Calculated properties

We ran DFT (PBE) on SiC (P3m1) (at p = 7.5 GPa) and found that its computed direct band gap is 2.848 eV. Experiment gives SiC (3C, F-43m) at ambient pressure a smallest direct gap of 6.0 eV (298 K).
When indium aluminum arsenide (In2AlAs3) (I-4m2) (fixed In2AlP3 cell) is calculated with GW (G₀W₀@PBEsol), the computed direct band gap is 1.685 eV.
When ordered Cd0.5Hg0.5Se (R3m) is calculated with hybrid DFT (HSE06), the computed direct band gap is 0.252 eV.
When lead magnesium selenide (PbMgSe2) (R-3m) is calculated with HSE06@PBE, the computed direct band gap is 1.405 eV.
When lithium barium fluoride (LiBaF3) (Pm-3m) (at p = 2 GPa) is calculated with DFT-LDA, the computed direct band gap is 6.627 eV. Measurements on LiBaF3 (Pm-3m) at ambient pressure find a band gap of 9.8 eV.
When antifluorite Li2Te (at p = 4.5 GPa) is calculated with GW (G₀W₀@PBE), the computed direct band gap is 5.148 eV.
When wurtzite BN (ε_biax = +1.6% in the (11-20) plane) is calculated with GFN1-xTB (tight binding), the computed direct band gap is 9.005 eV. Measurements on BN (hexagonal (layered), P63/mmc) find a smallest direct gap of 6.42 eV (film, 300 K, photocurrent excitation spectroscopy).
We ran HSE06@PBE on α-cristobalite SiO2 (P41212) (at 3 GPa) and found that its computed direct band gap is 7.702 eV. Experiment gives SiO2 (P42/mnm) at ambient pressure an optical gap of 8.75 eV (single crystal, 290 K, optical absorption threshold).
When zinc-blende ZnS (F-43m) is calculated with TPSS, the computed direct band gap is 2.293 eV. In the lab, it shows a band gap of 3.6 eV (sphalerite).
When strontium iodide (SrI2) (Fm-3m) is calculated with GW (G₀W₀@LDA), the computed direct band gap is 4.707 eV.
We ran HSE06@PBE on ordered Cd0.5Zn0.5S (P-4m2) and found that its computed direct band gap is 2.488 eV.
We ran GW (G₀W₀@PBE) on AlBNP (P3m1) and found that its computed direct band gap is 2.364 eV.
When beryllium telluride (BeTe) (F-43m) ((001) biaxial strain, ε_∥ = +1.6%, ε_⊥ = 0) is calculated with DFT (PBE), the computed direct band gap is 3.531 eV. When unstrained BeTe (F-43m) is measured, the smallest direct gap is 4.1 eV (298 K).
We ran hybrid DFT (HSE06) on rock-salt CaS (Fm-3m) and found that its computed direct band gap is 4.294 eV. Experiment gives it a smallest direct gap of 5.34 eV.
When hexagonal CdTe is calculated with DFT (r2SCAN), the computed direct band gap is 1.194 eV. When CdTe (P63mc) is measured, the band gap is 1.47 eV (film, UV-Vis absorption).
We ran hybrid DFT (HSE06) on rock-salt CaSe and found that its computed direct band gap is 4.098 eV. When it is measured, the smallest direct gap is 4.9 eV.